{"formula": "ordered Ge0.875Si0.125", "sg": "Pmm2", "case": "(100) plane strained biaxially by -1.5%", "xc": "PBE", "volume [Å³/atom]": 23.1}
{"formula": "WTi3Si4", "sg": "Pm", "case": "-1% uniaxial strain along [100]", "xc": "PET-OMat-S (machine-learned potential)", "volume [Å³/atom]": 14.6}
{"formula": "AuAlO2", "sg": "R3m", "case": "under an applied pressure of 4.5 GPa", "xc": "SevenNet-0 (machine-learned potential)", "volume [Å³/atom]": 11.0}
{"formula": "RuNiAl2", "sg": "Cmmm", "case": "P4/mmm configuration, 67% heteroatomic pairs", "xc": "vdW-DF-cx", "volume [Å³/atom]": 12.5}
{"formula": "ordered Ge1.5Si1.5N4", "sg": "Pm", "case": "under uniaxial strain of -1% in the [001] direction", "xc": "MACE-MPA-0 (machine-learned potential)", "volume [Å³/atom]": 11.5}
{"formula": "1T-hafnium diselenide", "case": "under uniaxial strain of -1.5% in the [11-20] direction", "xc": "rev-vdW-DF2", "volume [Å³/atom]": 24.7}
{"formula": "ZrSe2", "sg": "P21/c", "xc": "PBEsol", "volume [Å³/atom]": 22.7}
{"formula": "tetragonal WO3", "sg": "P4/ncc", "experimental value": "volume 13.74 Å³/atom (diffraction)", "xc": "PBE", "volume [Å³/atom]": 14.2}
{"formula": "ZrTaNb4N6", "sg": "P3m1", "case": "under an applied pressure of 10 GPa", "xc": "PET-OMAD-S (machine-learned potential)", "volume [Å³/atom]": 10.4}
{"formula": "ordered W0.5Mo0.5S2", "sg": "P-6m2", "xc": "LDA", "volume [Å³/atom]": 16.8}
{"formula": "ordered LiBa0.5Sr0.5H3", "sg": "P4/mmm", "xc": "PBEsol", "volume [Å³/atom]": 11.5}
{"formula": "NaSi2N3", "sg": "Cmc2_1", "experimental value": "volume 10.59 Å³/atom (293 K, diffraction)", "xc": "PET-OMAD-S (machine-learned potential)", "volume [Å³/atom]": 10.6}
{"formula": "Ta2WMo2", "sg": "I4mm", "case": "(001) plane strained biaxially by +1.5%", "xc": "EAM (force field)", "volume [Å³/atom]": 16.8}
{"formula": "titanium(IV) sulfide (TiS2)", "sg": "P4_2/nmc", "case": "under an applied pressure of 4 GPa", "experimental value": "TiS2 (C2/m) at ambient pressure: volume 39.12 Å³/atom (diffraction)", "xc": "LDA", "volume [Å³/atom]": 16.5}
{"formula": "zirconium orthosilicate (ZrSiO4)", "sg": "P6_3mc", "case": "(0001) plane strained biaxially by +3%", "experimental value": "unstrained ZrSiO4 (I41/amd): volume 10.99 Å³/atom (diffraction)", "xc": "rigid-ion Morse (force field)", "volume [Å³/atom]": 24.9}
{"formula": "TaRu2", "sg": "Fd-3m", "xc": "PET-OMAD-S (machine-learned potential)", "volume [Å³/atom]": 15.1}
{"formula": "CoZrH3", "sg": "Cmcm", "case": "AFM, alternating (001) planes", "xc": "rev-vdW-DF2", "volume [Å³/atom]": 7.8}
{"formula": "CsCl-type LaMg", "experimental value": "volume 31.05 Å³/atom (diffraction)", "xc": "PBEsol", "volume [Å³/atom]": 29.8}
{"formula": "Ni2Cu5", "sg": "C2/m", "case": "+1.2% biaxial strain in the (001) plane", "xc": "CHGNet 0.3.0 (machine-learned potential)", "volume [Å³/atom]": 11.5}
{"formula": "LuGa2AlO6", "sg": "Cm", "xc": "PBEsol", "volume [Å³/atom]": 11.4}
{"formula": "PbTiO2S", "sg": "Amm2", "case": "under an applied pressure of 8 GPa", "xc": "LDA", "volume [Å³/atom]": 14.2}
{"formula": "Cs4Br3Cl", "sg": "Im-3m", "xc": "MACE-MPA-0 (machine-learned potential)", "volume [Å³/atom]": 41.0}
{"formula": "AsTe", "sg": "Fm-3m", "xc": "PET-OMAD-S (machine-learned potential)", "volume [Å³/atom]": 24.9}
{"formula": "ordered Al0.5Ga0.5Sb0.5As0.5", "sg": "Cm", "xc": "PET-OMat-S (machine-learned potential)", "volume [Å³/atom]": 26.9}